{"formula": "SrIn2O4", "sg": "P21", "xc": "r²SCAN", "volumetric mass density [g/cm³]": 5.867, "mean nearest-neighbour distance [Å]": 2.132, "length of lattice vector a [Å]": 5.781, "b [Å]": 9.685, "c lattice constant [Å]": 7.718, "lattice angle β of the conventional cell [°]": 92.65}
{"formula": "Cu2CrS4", "sg": "P-42m", "xc": "r2SCAN+rVV10", "E_f [eV per atom]": -0.49}
{"formula": "MgCu2SiSe4", "sg": "No. 121", "xc": "GGA-PBEsol", "electron effective mass m* [mₑ]": 0.11}
{"formula": "Ti2TaMo2", "sg": "No. 166", "xc": "EAM (force field)", "isotropic shear modulus μ (Hill approximation) [GPa]": 70.87, "E_VRH [GPa]": 186.1, "elastic stiffness coefficient c11 [GPa]": 276.4, "elastic stiffness coefficient c12 [GPa]": 121.5, "elastic stiffness coefficient c13 [GPa]": 98.33, "elastic stiffness coefficient c33 [GPa]": 300.6}
{"formula": "AgAuCd2Ga2Te6", "sg": "P1", "xc": "GGA-PBEsol", "remark": "doubtful: it relaxed to a cell whose proportions differ from the given one's by over 8%", "isotropic shear modulus μ (Hill approximation) [GPa]": 16.39, "E_VRH [GPa]": 44.08, "ω_max(Γ) of the simulation cell [1/cm]": 213.6, "alloy formation enthalpy from the Cm parent compounds AgCdGaTe3 and AuCdGaTe3 [meV/atom]": 0.439, "Hill-averaged Poisson ratio": 0.345, "isotropic aggregate VP [km s⁻¹]": 3.296}
{"formula": "Pd2PtSn", "sg": "No. 123", "case": "under biaxial strain of -4.5% in the (001) plane", "xc": "HISS", "remark": "without LO-TO splitting", "ω_max(Γ) [1/cm]": 245}
{"formula": "Nb2TiMo", "sg": "Cmm2", "xc": "r²SCAN", "electronic DOS in a window of about ±0.2 eV centered on the Fermi energy [states/eV per atom]": 1.260, "Fermi-surface average of vF [10⁵ m/s]": 3.454, "orientationally averaged unscreened plasma frequency [eV]": 5.737, "directionally averaged resistivity–mean free path product [10⁻¹⁶ Ω m²]": 6.639}
{"formula": "LaPt2Al2", "sg": "No. 139", "xc": "MS-PBEl", "volume per atom [Å³/atom]": 19.6}
{"formula": "Sc2HfTaO", "sg": "P4/mmm", "xc": "LAK", "calculated electronic band gap [eV]": 0.00}
{"formula": "SrGaSi", "sg": "I41md", "xc": "GGA-PBEsol", "resistivity–mean free path product in the basal plane [10⁻¹⁶ Ω m²]": 16.99, "ρλ product along [001] [10⁻¹⁶ Ω m²]": 18.74, "Hill-averaged Poisson ratio": 0.198, "isotropic aggregate VP [km s⁻¹]": 5.027, "transverse wave speed cT in a polycrystalline solid [km s⁻¹]": 3.086, "Debye temperature from elastic constants [K]": 357.2}
{"formula": "Y2CoGa3", "sg": "No. 8", "case": "fixed Y2CoSn3 cell", "xc": "r²SCAN", "electronic DOS in a window of about ±0.2 eV centered on the Fermi energy [states/eV per atom]": 0.774, "orientationally averaged unscreened plasma frequency [eV]": 3.016, "directionally averaged resistivity–mean free path product [10⁻¹⁶ Ω m²]": 18.41}
{"formula": "NbIr", "sg": "No. 123", "case": "-1% uniaxial strain parallel to [100]", "xc": "GGA-PBEsol", "calculated electronic band gap [eV]": 0.00, "expt.": "unstrained NbIr (phase not stated): band gap 0 eV (a metal, no gap)"}
{"formula": "GeSe", "sg": "R-3m", "case": "+3.6% shear strain between [1-100] and [11-20]", "xc": "r2SCAN+rVV10", "remark": "without LO-TO splitting", "ω_max(Γ) [1/cm]": 258, "expt.": "unstrained GeSe (gamma, hexagonal layered, P63mc): highest zone-centre phonon 269 cm⁻¹ (Raman spectroscopy)"}
{"formula": "CuGeAsTe", "sg": "No. 160", "xc": "SevenNet-0 (machine-learned potential)", "isotropic shear modulus μ (Hill approximation) [GPa]": 4.15, "E_VRH [GPa]": 12.15, "elastic stiffness coefficient c11 [GPa]": 62.07, "elastic stiffness coefficient c12 [GPa]": 56.30, "elastic stiffness coefficient c13 [GPa]": 47.51, "elastic stiffness coefficient c33 [GPa]": 55.37}
{"formula": "In3GaAlAs5", "sg": "No. 160", "xc": "PET-OMAD-S (machine-learned potential)", "elastic stiffness coefficient c44 [GPa]": 24.49, "Hill-averaged Poisson ratio": 0.289, "HV (empirical estimate) [GPa]": 4.204, "isotropic aggregate VP [km s⁻¹]": 4.250, "transverse wave speed cT in a polycrystalline solid [km s⁻¹]": 2.314, "Debye temperature from elastic constants [K]": 259.2}
{"formula": "MnHgCl2", "sg": "No. 12", "case": "under biaxial strain of +2.4% in the (010) plane", "xc": "SOGGA11-X", "magnetization M [μ_B/atom]": 0.00}
{"formula": "B2NP", "sg": "No. 31", "case": "-2.25% uniaxial strain parallel to [010]", "xc": "GLLB-SC", "calculated electronic band gap [eV]": 1.12}
{"formula": "Zr2MoAu", "sg": "No. 225", "case": "(001) plane strained biaxially by +3%, remaining dimensions unchanged", "xc": "r²SCAN", "remark": "without LO-TO splitting", "ω_max(Γ) [1/cm]": 183}
{"formula": "Hf4NbMoC6", "sg": "No. 12", "xc": "PET-OMat-S (machine-learned potential)", "volume per atom [Å³/atom]": 11.9}
{"formula": "Rb5CuSb2", "sg": "No. 166", "xc": "HSE", "calculated Eg (direct) [eV]": 1.470}
{"formula": "Ba2LuAgO4", "sg": "No. 123", "xc": "r²SCAN", "remark": "without LO-TO splitting", "ω_max(Γ) [1/cm]": 636}
{"formula": "W3MoS2Se6", "sg": "No. 156", "case": "under biaxial strain of +0.75% in the (0001) plane", "xc": "PET-OMat-S+D3(BJ) (machine-learned potential)", "remark": "without LO-TO splitting", "ω_max(Γ) [1/cm]": 414}
{"formula": "TaWAl", "sg": "No. 42", "xc": "GGA-PBEsol", "bulk modulus B [GPa]": 202}
{"formula": "HfZr3Ag8", "sg": "Immm", "xc": "PET-OMAD-S (machine-learned potential)", "E_f [eV per atom]": -0.08}
{"formula": "HgCd4SSe4", "sg": "R3m", "xc": "HSE", "calculated Eg (direct) [eV]": 0.939}
{"formula": "K2ZnO2", "sg": "Ibam", "xc": "evGW0@r2SCAN", "calculated electronic band gap [eV]": 4.40}
{"formula": "GaAlAsSb", "sg": "Pmc21", "xc": "r²SCAN", "electron effective mass m* [mₑ]": 0.09}
{"formula": "CaSn2S3", "sg": "No. 139", "xc": "r²SCAN", "volume per atom [Å³/atom]": 24.3}
{"formula": "ZrReSi", "sg": "P-62m", "xc": "r²SCAN", "volumetric mass density [g/cm³]": 10.56, "mean nearest-neighbour distance [Å]": 2.591, "length of lattice vector a [Å]": 6.972, "c lattice constant [Å]": 3.424, "avg. NN distance at the Re site (4 neighbors) [Å]": 2.554, "expt.": "c = 3.457 Å"}
{"formula": "Au3Ag2In", "sg": "No. 187", "xc": "HSE", "minimum optical phonon frequency ω_min at the Γ point (imaginary modes negative) [1/cm]": 32.92}
{"formula": "CsYIn2I4Br2", "sg": "No. 1", "xc": "HSE", "calculated electronic band gap [eV]": 2.97}
{"formula": "Sc4RuCo", "sg": "I422", "xc": "PET-OMat-S (machine-learned potential)", "minimum optical phonon frequency ω_min at the Γ point (imaginary modes negative) [1/cm]": 67.64}